* Ga₄PAs₃ (R3m): PBE calculated largest energy gap near the Fermi level 0.383 eV, calculated E_LUMO − E_HOMO 0.383 eV; vs expt.: Ga4PAs3 (alloy, F-43m): band gap 1.72 eV (film, photoluminescence)